DFT results

We ran r²SCAN on tetragonal Ni2B (I4/mcm) (uniaxially strained by -0.5% along [001]) and found that its average volume per atom is 8.5 Å³ per atom. In the lab, unstrained Ni2B (I4/mcm) shows a volume of 8.82 Å³/atom (diffraction).
When monoclinic Ti3Co2PtSi3 (Cm) (uniaxially strained by +2% along [001]) is calculated with r²SCAN, the longest center-to-vertex distance in the Pt coordination polyhedron is 3.026 Å and the avg. transverse strain εT is -0.483 %.